CrB-type GeSr (#63) by HSE06 => calculated energy gap 0.00 eV
Ba3S7Zr2 (#63) by r2SCAN+rVV10 => calculated energy gap 0.96 eV [expt.: Ba3S7Zr2 (P42/mnm): band gap = 1.28 eV (single crystal, 295 K, photoluminescence peak)]
C2Hf2N2NbY (#166) by r²SCAN => calculated energy gap 0.00 eV
BaY2O4 (Pmmn) by HSE06 => calculated energy gap 5.06 eV
Se2SnSr (#14) by HSE06 => calculated energy gap 1.42 eV
BaNa2S7Si2Sr6 (#11) by r2SCANh => calculated energy gap 2.37 eV
Ge4HfSc2Se9 (#2) by r2SCAN+rVV10 => calculated energy gap 0.97 eV
Pb8Cd(BO3)6 (R-3) by r²SCAN => calculated energy gap 3.33 eV